Simulation summary

rhombohedral Sn6PAs3 [R-3m, no. 166] (at 0.5 GPa) was studied in DFT (LDA) (remark: doubtful), where its near-Fermi-level density of states (DOS, window half-width ≈ 0.2 eV) equals 0.282 states/eV per atom.

Within DFT-PBE, cubic Pb4SiIBr3 [P-43m, no. 215] (remark: doubtful) is found to have a near-Fermi-level density of states (DOS, window half-width ≈ 0.2 eV) of 0.314 states/eV per atom.

tetragonal SrAl4 [I4/mmm, no. 139] (-1.5% uniaxial deformation along [001]) was studied in revPBE+D3(BJ), where its near-Fermi-level density of states (DOS, window half-width ≈ 0.2 eV) equals 0.233 states/eV per atom, its elastic strain energy equals 1.812 meV per atom and its tension-positive uniaxial stress equals -1.830 GPa.

Within PBE+D3(BJ), CuCl2 [R-3m] is found to have a near-Fermi-level density of states (DOS, window half-width ≈ 0.2 eV) of 1.115 states/eV per atom, an average Fermi velocity of 1.471 10⁵ m/s, a spin polarization near E_F of -95.78 % and a maximum local spin moment of 0.526 μ_B. Measurements on CuCl2 (C2/m) find an ordered moment of 0.5 μB (for Cu, at 2 K, by neutron diffraction, on a powder).

A sheet of SnSTe was studied in DFT (r2SCAN), where its near-Fermi-level density of states (DOS, window half-width ≈ 0.2 eV) equals 0.675 states/eV per atom.

TiNbO4 [Cmmm] (-3% biaxial strain in the (100) plane) was studied in optB88-vdW+U, where its near-Fermi-level density of states (DOS, window half-width ≈ 0.2 eV) equals 0.497 states/eV per atom, its elastic strain energy equals 40.17 meV per atom and its avg. in-plane stress (+ = tension) equals -19.82 GPa.

Within DFT-PBE, trigonal MnFe2 [P-3m1, no. 164] (-0.75% (10-10) biaxial strain) is found to have a near-Fermi-level density of states (DOS, window half-width ≈ 0.2 eV) of 1.191 states/eV per atom, an average Fermi velocity of 2.828 10⁵ m/s, a spin polarization near E_F of 50.69 %, a maximum local spin moment of 2.090 μ_B, an elastic strain energy of 1.682 meV per atom and an avg. in-plane stress (+ = tension) of -3.050 GPa.

Within DFT-PBEsol, cubic TaNb [Pm-3m, no. 221] is found to have a near-Fermi-level density of states (DOS, window half-width ≈ 0.2 eV) of 1.404 states/eV per atom, an average Fermi velocity of 5.715 10⁵ m/s, an isotropic shear modulus μ (Hill approximation) of 55.04 GPa, a Hill-averaged Young's modulus of 151.1 GPa, an elastic stiffness constant C11 of 282.1 GPa and an elastic stiffness constant C12 of 156.1 GPa.

rhombohedral Hg2BiCl [R3m, no. 160] (at 1 GPa) was studied in LAK, where its near-Fermi-level density of states (DOS, window half-width ≈ 0.2 eV) equals 0.189 states/eV per atom.

monoclinic Sr2Pd2In [C2/c, no. 15] (+0.8% uniaxial deformation along [001]) was studied in DFT (r2SCAN), where its near-Fermi-level density of states (DOS, window half-width ≈ 0.2 eV) equals 0.377 states/eV per atom.

Within DFT-PBEsol, monoclinic Ni4Cd3Ge3 [P2/m, no. 10] is found to have a near-Fermi-level density of states (DOS, window half-width ≈ 0.2 eV) of 0.353 states/eV per atom, an isotropic shear modulus μ (Hill approximation) of 55.81 GPa and a Hill-averaged Young's modulus of 147.2 GPa.

tetragonal Fe4SeTe3 [P4mm, no. 99] was studied in rev-vdW-DF2, where its near-Fermi-level density of states (DOS, window half-width ≈ 0.2 eV) equals 0.738 states/eV per atom, its spin polarization near E_F equals 11.63 % and its maximum local spin moment equals 1.956 μ_B.

Within DFT-PBEsol, layered perovskite Sr2MoO4 [I4/mmm, no. 139] (strained +6.75% in shear between [001] and [100]) is found to have a near-Fermi-level density of states (DOS, window half-width ≈ 0.2 eV) of 0.355 states/eV per atom, an elastic strain energy of 11.96 meV per atom and a shear stress τ of 4.096 GPa.

Within DFT-PBE, Ba3N [P63/mcm] is found to have a near-Fermi-level density of states (DOS, window half-width ≈ 0.2 eV) of 0.773 states/eV per atom.

Within DFT (LDA), trigonal ReMoS2Te2 [P3m1, no. 156] (+1.6% equibiaxial strain in (0001), other strain components zero) is found to have a near-Fermi-level density of states (DOS, window half-width ≈ 0.2 eV) of 0.486 states/eV per atom.

cubic ScRuCd2 [Fm-3m, no. 225] was studied in r2SCAN+SOC, where its near-Fermi-level density of states (DOS, window half-width ≈ 0.2 eV) equals 1.067 states/eV per atom and its average Fermi velocity equals 3.326 10⁵ m/s.

monoclinic Pd3Ga2Sb2 [C2/m, no. 12] (in the Ni3Ga2Sb2 lattice) was studied in DFT-PBE, where its near-Fermi-level density of states (DOS, window half-width ≈ 0.2 eV) equals 0.298 states/eV per atom.

hcp Cd [P63/mmc] (+2% biaxial strain in the (0001) plane, other dimensions held) was studied in AM05, where its near-Fermi-level density of states (DOS, window half-width ≈ 0.2 eV) equals 0.282 states/eV per atom.

Within TPSS, trigonal LiAuB2Si2 [P-3m1, no. 164] is found to have a near-Fermi-level density of states (DOS, window half-width ≈ 0.2 eV) of 0.157 states/eV per atom.

Within DFT-PBE, rhombohedral Mo2N [R-3m, no. 166] is found to have a near-Fermi-level density of states (DOS, window half-width ≈ 0.2 eV) of 0.568 states/eV per atom and an average Fermi velocity of 4.105 10⁵ m/s.

Within RPBE, orthorhombic NbW6 [Fmmm, no. 69] (remark: doubtful: the k-mesh, or the interpolation on it, may be too coarse) is found to have a near-Fermi-level density of states (DOS, window half-width ≈ 0.2 eV) of 0.393 states/eV per atom.

Within DFT-PBEsol, trigonal CrMnSeTe [P3m1, no. 156] (in the CrFeSeTe lattice) is found to have a near-Fermi-level density of states (DOS, window half-width ≈ 0.2 eV) of 0.807 states/eV per atom, an average Fermi velocity of 2.770 10⁵ m/s, a spin polarization near E_F of -11.34 % and a maximum local spin moment of 3.153 μ_B.

orthorhombic CoCu3Al3 [Imm2, no. 44] (+1.5% (100) biaxial strain) was studied in DFT-PBE, where its near-Fermi-level density of states (DOS, window half-width ≈ 0.2 eV) equals 0.386 states/eV per atom.

Within SCAN, rhombohedral Fe2Co [R32, no. 155] (-0.75% (0001) biaxial strain) is found to have a near-Fermi-level density of states (DOS, window half-width ≈ 0.2 eV) of 1.320 states/eV per atom.

Within DFT-PBE, a sheet of VWSe4 (in the MoWSe4 lattice) is found to have a near-Fermi-level density of states (DOS, window half-width ≈ 0.2 eV) of 0.601 states/eV per atom and a maximum local spin moment of 0.385 μ_B.

tetragonal Sr2RuNbO6 [I4/m, no. 87] was studied in optB88-vdW, where its near-Fermi-level density of states (DOS, window half-width ≈ 0.2 eV) equals 0.364 states/eV per atom, its spin polarization near E_F equals -72.75 % and its maximum local spin moment equals 0.679 μ_B.

Within vdW-DF-C09, orthorhombic TiWO5 [Amm2, no. 38] (+2.4% (001) biaxial strain) (remark: doubtful) is found to have a near-Fermi-level density of states (DOS, window half-width ≈ 0.2 eV) of 0.096 states/eV per atom.

hexagonal CoPd [P-6m2, no. 187] was studied in DFT (LDA), where its near-Fermi-level density of states (DOS, window half-width ≈ 0.2 eV) equals 1.056 states/eV per atom, its average Fermi velocity equals 3.227 10⁵ m/s, its spin polarization near E_F equals -73.29 % and its maximum local spin moment equals 1.885 μ_B. In experiments on Co0.5Pd0.5 (alloy, Fm-3m), the ordered moment is 1.97 μB (for Co, magnetic diffuse neutron scattering).

L11 NiCu [R-3m, no. 166] (at 4.5 GPa) was studied in DFT-PBE (remark: doubtful), where its near-Fermi-level density of states (DOS, window half-width ≈ 0.2 eV) equals 0.860 states/eV per atom.

trigonal VPtSSe3 [P3m1, no. 156] was studied in PBEsol+D3(BJ)-ATM, where its near-Fermi-level density of states (DOS, window half-width ≈ 0.2 eV) equals 0.429 states/eV per atom, its spin polarization near E_F equals 76.28 % and its maximum local spin moment equals 1.199 μ_B.

Within DFT (LDA), orthorhombic Co4Pt3Pd [Pmmm, no. 47] (at 8 GPa) is found to have a near-Fermi-level density of states (DOS, window half-width ≈ 0.2 eV) of 1.161 states/eV per atom, a spin polarization near E_F of -52.91 % and a maximum local spin moment of 1.717 μ_B.

Within DFT-PBE, orthorhombic BaCaNb2O6 [Pmm2, no. 25] is found to have a near-Fermi-level density of states (DOS, window half-width ≈ 0.2 eV) of 0.245 states/eV per atom.